Computed values

MgZnSSe (space group R3m) by PET-OMAD-S (machine-learned potential) => atomic volume 22 A^3/atom
Sc5SbSe2Te7 (space group P3m1) by rVV10 => atomic volume 30 A^3/atom
MoO2 (space group Fm-3m) by MACE-MPA-0 (machine-learned potential) => atomic volume 11 A^3/atom [lab value: MoO2 (P21/c): volume 10.96 Å³/atom (diffraction)]
Li3VO4 (space group Pmn2_1), ε_[010] = +1.6%, uniaxial by GGA-PBE => atomic volume 11 A^3/atom [lab value: unstrained Li3VO4 (Pmn21): volume 10.65 Å³/atom (diffraction)]
Ni (space group Fm-3m) by GGA-PBEsol => atomic volume 10 A^3/atom [lab value: volume 10.94 Å³/atom (diffraction)]
CaPtCdSn (space group Amm2), -1.5% biaxial strain in the (010) plane by MACE-MPA-0 (machine-learned potential) => atomic volume 22 A^3/atom
Hg2Mg2S3Se (space group P3m1) by AM05 => atomic volume 25 A^3/atom
Zr3Si3N8 (space group C2), at 12 GPa by r2SCAN meta-GGA => atomic volume 11 A^3/atom
Al3N2As (space group P3m1) by GGA-PBE => atomic volume 14 A^3/atom
GeSi3 (space group Imm2) by GGA-PBEsol => atomic volume 21 A^3/atom
Lu2GaScO6 (space group P-6m2), ε_[1-100] = +1.5%, uniaxial by DFT-LDA => atomic volume 12 A^3/atom
GeSi7 (space group Amm2), at 4.5 GPa by PET-OMAD-S (machine-learned potential) => atomic volume 19 A^3/atom
CdHgS2 (space group P3m1), P3m1 order with 17% unlike pairs by PET-MAD-S 1.6+D3(BJ) (machine-learned potential) => atomic volume 25 A^3/atom
BaCaTi2O6 (space group P4/mmm), +2.25% uniaxial strain along [100] by rigid-ion Morse (force field) => atomic volume 12 A^3/atom
MnFe2Ni2 (space group P4/mmm) by PET-OMat-S (machine-learned potential) => atomic volume 11 A^3/atom
AlVC2 (space group P3m1) by GGA-PBEsol => atomic volume 10 A^3/atom
Mg2Si (space group Fm-3m) by r2SCAN meta-GGA => atomic volume 21 A^3/atom [lab value: volume 21.22 Å³/atom (diffraction)]
ordered In0.5Ga0.5N (space group P3m1), ε_[11-20] = -2%, uniaxial by SevenNet-l3i5 (machine-learned potential) => atomic volume 14 A^3/atom
β-pyrochlore CsOs2O6 by r2SCAN meta-GGA => atomic volume 15 A^3/atom
Cd2Hg2SeSTe2 (space group Pmm2) by PBE+D4 => atomic volume 31 A^3/atom
alpha-CsCl (space group Pm-3m) by AM05 => atomic volume 35 A^3/atom [lab value: volume 34.84 Å³/atom (diffraction)]
2H-SnS2 (space group P-3m1) by PET-OMAD-S+D3(BJ) (machine-learned potential) => atomic volume 21 A^3/atom
Fe2Co3Pt3 (space group P-4m2), ε_[001] = -2.4%, uniaxial by GGA-PBE => atomic volume 13 A^3/atom
Ga4AlAs5 (space group I-4) by PET-OMat-S (machine-learned potential) => atomic volume 24 A^3/atom